We ran HSE06+D3(BJ) on C4H5N3Se5 [P-1] (remark: without LO-TO splitting) and found that its maximum zone-center phonon frequency (no LO-TO splitting) is 3537 cm-1.
When ZrTeHI [R3m] is calculated with HLE17, the directionally averaged hole effective mass (harmonic mean) is 0.749 mₑ.
When Cu<sub>2</sub>CdO<sub>4</sub> [I4<sub>1</sub>/a] (+1.5% equibiaxial strain in (001)) is calculated with WC, the calculated lowest direct bandgap is 0.277 eV.
When Sr8SnPbO12 [R-3] is calculated with r2SCAN, the optical transition energy (median) is 8.695 eV.
We ran M06-2X on AlSiSb [P3m1] and found that its calculated bandgap is 2.50 eV.
We ran LAK on ytterbium oxysulfide [P-3m1] (at p = 3 GPa) and found that its volume is 15.4 Å^3/atom.
When HfTa<sub>2</sub>Cu<sub>3</sub>Zn<sub>6</sub> [Cmm2] is calculated with PET-OMat-S (machine-learned potential), the formation energy is -0.05 eV/atom.
When Al3NbMo4 [P4/mmm] (-1.5% biaxial strain in the (100) plane) is calculated with SCAN, the electronic density of states near the Fermi level (within about 0.2 eV) is 0.558 states/eV per atom.
We ran B1WC on CaReF<sub>6</sub> [R-3] and found that its largest atomic spin magnetic moment is 2.598 μ_B and its optical transition energy (median) is 12.99 eV.
We ran MS2 on Ca2HgO2I2 [C2/m] (on the lattice of Ca2HgO2Br2) and found that its electron effective mass is 0.49 mₑ.
We ran rMS-RPBEl on Pb<sub>4</sub>Al<sub>6</sub>O<sub>12</sub>Te [I-43m] and found that its electron effective mass is 0.79 mₑ.
We ran r2SCAN on V4Mn4Co [I4/mmm] (remark: doubtful) and found that its calculated bandgap is 0.00 eV.
We ran r2SCAN on La2Pd3CuGa4 [P-4m2] (-2.4% uniaxial strain along [100]) and found that its c lattice constant is 10.16 Å, its density is 8.107 g/cc, its ⟨d<sub>NN</sub>⟩ is 2.665 Å, its shortest Cu–neighbor distance in the first coordination shell is 2.487 Å, its longest Cu–neighbour distance in the first coordination sphere is 2.519 Å and its strain averaged over the two transverse directions is 0.888 %.
We ran WC on Cs<sub>2</sub>NaVI<sub>6</sub> [P-3m1] (under +4.5% shear between [1-100] and [0001]) and found that its net spin moment is 0.20 μ_B/atom.
When V<sub>2</sub>Pt<sub>2</sub>Se<sub>5</sub>Te<sub>3</sub> [P3m1] is calculated with rVV10, the net spin moment is 0.21 μ_B/atom.
We ran PBEsol on Ba<sub>2</sub>ScBiO<sub>2</sub>Te<sub>3</sub> [Cm] (remark: doubtful) and found that its directionally averaged hole effective mass (harmonic mean) is 0.955 mₑ.
We ran PBEsol on ordered Cd<sub>0.5</sub>Zn<sub>0.5</sub>Se [P4/mmm] and found that its Debye temperature from elastic constants is 265.9 K.
When NbCu2 [I4/mmm] (on the lattice of MoCu2) is calculated with HSE06, the compression modulus is 201 GPa.
When NpS [Pm-3m] is calculated with PBEsol, the single-crystal elastic constant C12 is 71.03 GPa, the single-crystal elastic constant C44 is 51.72 GPa, the ν<sub>VRH</sub> is 0.288, the polycrystalline longitudinal sound velocity is 3.864 km s⁻¹, the S-wave velocity of the polycrystalline material is 2.108 km s⁻¹ and the Debye temperature from elastic constants is 264.9 K.
When SrCuOF [P4/nmm] is calculated with vdW-DF3-opt2, the volume is 13.4 Å^3/atom.
When Co<sub>4</sub>Ni [Immm] (-0.8% equibiaxial strain in (100)) is calculated with BEEF-vdW, the electronic density of states near the Fermi level (within about 0.2 eV) is 1.148 states/eV per atom, the spin polarization near the Fermi level is -75.57 %, the largest atomic spin magnetic moment is 1.711 μ_B, the E<sub>strain</sub> is 1.766 meV per atom and the direction-averaged in-plane stress σ<sub>ip</sub> (positive for tension) is -3.178 GPa.
We ran LDA on Sr<sub>2</sub>HgGe [Pm-3m] and found that its formation energy is -0.61 eV/atom.
We ran r2SCAN on CeCu3B [Pm-3m, #221] (with the lattice vectors of CeRh3B) (remark: doubtful) and found that its electronic density of states near the Fermi level (within about 0.2 eV) is 2.191 states/eV per atom and its largest atomic spin magnetic moment is 0.885 μ_B.
When Rb<sub>2</sub>MgHgF<sub>6</sub> [Fm-3m] is calculated with PBEsol, the calculated lowest direct bandgap is 2.960 eV.
We ran HSE06+D3(BJ) on TaWSSe3 [P-3m1] (at 8 GPa) and found that its single-crystal elastic constant C33 is 202.4 GPa, its single-crystal elastic constant C44 is 39.22 GPa and its ν<sub>VRH</sub> is 0.262.
When AlB2-type zirconium boride (uniaxial strain ε = -2% along [0001]) is calculated with r2SCAN, the volume is 10.2 Å^3/atom. Measurements on unstrained ZrB2 (P6/mmm) find a volume of 10.18 Å³/atom (diffraction).
We ran PET-OMat-S (machine-learned potential) on Fe<sub>7</sub>Ni [Pmmm] and found that its Hill shear modulus is 71.13 GPa, its Hill-averaged Young's modulus is 182.7 GPa, its ν<sub>VRH</sub> is 0.284, its polycrystalline longitudinal sound velocity is 5.393 km s⁻¹, its S-wave velocity of the polycrystalline material is 2.962 km s⁻¹ and its Debye temperature from elastic constants is 435.4 K.
When B2 magnesia (at p = 12 GPa) is calculated with PBEsol, the electron effective mass is 0.31 mₑ.
We ran PBEsol0 on Fe<sub>3</sub>AlInSi<sub>3</sub> [P-1] (+1% equibiaxial strain in (001)) (remark: doubtful) and found that its calculated bandgap is 1.54 eV.
When TiHfN2 [R-3m] is calculated with PBEsol, the volume is 10.4 Å^3/atom.
When Ag<sub>2</sub>ZnGeSSe<sub>3</sub> [Cm] is calculated with PET-OMAD-S+D3(BJ) (machine-learned potential), the formation energy is -0.24 eV/atom.
We ran optB88-vdW on Pd<sub>3</sub>Au<sub>2</sub>Ga<sub>2</sub> [C2/m] (remark: doubtful: it includes the strain energy of another functional's geometry) and found that its formation energy is -0.34 eV/atom.